DFT results

DFT (LDA) gives CuAl5 in P4/mmm a density of states within about 0.2 eV of the Fermi level of 0.397 states/eV per atom.
DFT (r2SCAN) predicts that C15 CaPd2 in Fd-3m has a density of states within about 0.2 eV of the Fermi level of 0.484 states/eV per atom.
When Ti (P63/mmc) is measured, the plasma energy is 2.52 eV (Drude fit by eye to infrared optical constants). DFT-PBEsol predicts that ω-titanium has a density of states within about 0.2 eV of the Fermi level of 0.962 states/eV per atom, a mean Fermi velocity of 2.294 10⁵ m/s, a Drude plasma energy (mean over directions) of 3.238 eV, a Drude plasma energy (in the basal plane) of 3.222 eV, a Drude plasma energy (along c) of 3.271 eV and a resistivity times mean free path, ρλ (mean over directions) of 14.21 10⁻¹⁶ Ω m².
DFT (r2SCAN) predicts that HfNNb in P4/nmm (in the TaNbN lattice) has a density of states within about 0.2 eV of the Fermi level of 0.494 states/eV per atom, a Drude plasma energy (mean over directions) of 4.366 eV, a Drude plasma energy (in the basal plane) of 4.702 eV, a Drude plasma energy (along c) of 3.600 eV, a resistivity times mean free path, ρλ (mean over directions) of 12.36 10⁻¹⁶ Ω m² and a resistivity times mean free path, ρλ (in the basal plane) of 10.87 10⁻¹⁶ Ω m².
PW91 predicts that MoNW in R3m has a density of states within about 0.2 eV of the Fermi level of 0.547 states/eV per atom and a mean Fermi velocity of 4.034 10⁵ m/s.
When LaAl2 (Fd-3m) is measured, the C11 is 144 GPa. DFT-PBEsol gives cubic Laves phase LaAl2 in Fd-3m a density of states within about 0.2 eV of the Fermi level of 0.641 states/eV per atom, a shear modulus (Hill average) of 48.64 GPa, a Young's modulus (Hill average) of 119.0 GPa, an elastic constant C11 of 146.6 GPa, an elastic constant C12 of 34.38 GPa and an elastic constant C44 of 44.22 GPa.
DFT (r2SCAN) predicts that WC-type vanadium nitride (remark: doubtful) has a density of states within about 0.2 eV of the Fermi level of 0.119 states/eV per atom.
Measurements on Ir (Fm-3m) find a product of resistivity and mean free path of 3.8 10⁻¹⁶ Ω m² (film, 295 K, by Fuchs' model, Fuchs-Sondheimer fit of resistivity against thickness). DFT (r2SCAN) predicts that iridium ((001) plane strained biaxially by +3%, remaining dimensions unchanged) has a density of states within about 0.2 eV of the Fermi level of 0.966 states/eV per atom, a mean Fermi velocity of 7.598 10⁵ m/s, a Drude plasma energy (mean over directions) of 10.18 eV, a Drude plasma energy (in the basal plane) of 10.24 eV, a Drude plasma energy (along c) of 10.04 eV and a resistivity times mean free path, ρλ (mean over directions) of 3.886 10⁻¹⁶ Ω m².